First-principles data

When orthorhombic gallium aluminum arsenide Ga2AlAs3 [Imm2, orthorhombic] is calculated with HSE, the theoretical direct band gap is 1.855 eV. We ran HSE on tetragonal SiC3 [P-4m2, tetragonal] (+1.5% isotropic strain within the (001) plane) and found that its theoretical VBM–CBM gap is 2.53 eV. We ran HSE06@PBE on PbHfS3 [Pnma] (-1.5% uniaxial strain along [010], other dimensions held) and found that its theoretical VBM–CBM gap is 2.31 eV. When cubic SnSiO4 [F-43m, cubic] is calculated with GGA-PBEsol (remark: without LO-TO splitting), the ω_max(Γ) is 1080 cm^-1. When monoclinic Co3Pd2 intermetallic [C2/m, monoclinic] is calculated with GGA-PBEsol, the ⟨d_NN⟩ (Pd site, 12-fold coordination) is 2.601 angstrom. When monoclinic indium gallium phosphide InGaP2 [Cm, monoclinic] (at p = 0.5 GPa) is calculated with GGA-PBE, the theoretical direct band gap is 1.166 eV. In the lab, Ga0.5In0.5P (alloy, F-43m) at ambient pressure shows a band gap of 1.9 eV (298 K, direct, random alloy (disordered Ga/In)). When tetragonal niobium tungsten chromium nitride NbWCr2N2 [P4/nmm, tetragonal] (P4/nmm ordering, 50% unlike pairs) is calculated with GGA-PBE, the density of electronic states g(E) within roughly 0.4 eV on either side of the Fermi level is 0.445 states/eV per atom. We ran PET-OMat-S (machine-learned potential) on tetragonal Rh3PtNi2Al6 intermetallic [P4mm, tetragonal] and found that its lowest zone-center optical phonon frequency (negative if imaginary) is 52.66 cm^-1. We ran GGA-PBE on Li2Mn3NbO8 [C2/m] and found that its largest on-site spin moment is 3.530 Bohr magnetons. We ran GGA-PBEsol on tetragonal LaEuP2O8 [I-4m2, tetragonal] and found that its unit-cell edge length a is 7.119 angstrom, its c is 6.215 angstrom, its ρ is 5.070 g/cm^3, its average distance from each atom to its closest neighbor is 1.695 angstrom, its shortest O–neighbor distance in the first coordination shell is 1.549 angstrom and its distance from O to its farthest first-shell neighbor is 1.553 angstrom. When 4H-SiC (initial space group P63mc, form 1) is calculated with vdW-DF-cx, the volume is 10.6 Å³ per atom. Measurements on SiC (R3m) find a volume of 10.33 Å³/atom (diffraction). When trigonal TaZrS3Te [P3m1, trigonal] is calculated with PBE+D3(BJ), the ρ is 6.465 g/cm^3, the average distance from each atom to its closest neighbor is 2.570 angstrom, the unit-cell edge length a is 3.417 angstrom, the c is 12.60 angstrom and the ⟨d_NN⟩ (Zr site, 3-fold coordination) is 2.490 angstrom.